SevenNet-l3i5 (machine-learned potential) predicts that MoFeP₂ [#164] has an enthalpy of formation of -0.56 eV atom⁻¹.
LDA predicts that In [P6/mmm] has a volume of 25.6 Å³/atom. Experimentally, In (I4/mmm) has a volume of 26.02 Å³/atom (diffraction).
PBE+D3(BJ) predicts that CaSn2ZnO4 [I4mm] (+1% biaxial strain in the (001) plane) has a calculated E_gap of 1.55 eV.
HSE06@PBE gives KYS₂ [#166] (+1% uniaxial strain along [11-20]) a calculated minimum vertical band gap of 4.185 eV.
B3LYP predicts that PZT 50/50 [#99] has a calculated E_gap of 4.11 eV.
PBEsol gives LiFe6Ge4 [R-3m] (+0.75% biaxial strain in the (0001) plane) a magnetic moment of 0.85 μB/atom.
PBE gives AuAlSb₄O₁₂ [#10] (+1.6% biaxial strain in the (010) plane, other dimensions held) a strain energy of 5.092 meV atom⁻¹ and a half-trace of the in-plane stress tensor (compression negative) of 3.906 GPa.
LDA predicts that Ca₃SeTe₂ [#187] has a reciprocal of the direction-averaged inverse hole effective mass of 0.428 m₀.
PET-OMat-S (machine-learned potential) predicts that IrNi₃GeSi₃ [#6] has a VRH shear modulus G of 69.13 GPa, a Hill-averaged Young's modulus of 182.3 GPa, a Poisson's ratio (Hill) of 0.318, a polycrystalline longitudinal sound velocity of 5.604 km s⁻¹, a vt (polycrystal) of 2.892 km s⁻¹ and a Debye temperature (elastic) of 408.0 K.
PBE predicts that Al₂NP [#156] (on the lattice of Ga2NP) has an average nearest-neighbour interatomic distance of 2.083 Å and an average Al-site bond length (first coordination sphere) of 2.174 Å.
PBEsol gives Cu2CdGeO4 [P-3m1] (remark: doubtful: it includes the strain energy of another functional's geometry) an enthalpy of formation of -0.72 eV atom⁻¹.
r2SCAN predicts that HgZnO₂ [#65] has a volume of 15.3 Å³/atom.
PBE+U predicts that Gd2B4O9 [P-1] has a unit-cell parameter a of 6.265 Å, a lattice parameter b of 6.551 Å and a c of 7.571 Å.
PBEsol gives HfTi3O8 [Cm] a unit-cell parameter a of 12.43 Å, a lattice parameter b of 3.802 Å, a c of 6.638 Å, a calculated density of 4.984 g cm⁻³, an average nearest-neighbour interatomic distance of 1.876 Å and a conventional unit cell angle β of 107.1 degrees.
r2SCAN+D3(BJ) gives LiSb₂ [#63] (+1.5% biaxial strain in the (100) plane) a calculated E_gap of 0.00 eV.
PET-OMat-S (machine-learned potential) predicts that FePtGe₂ [#4] (-2.4% biaxial strain in the (001) plane) has a volume of 14.6 Å³/atom.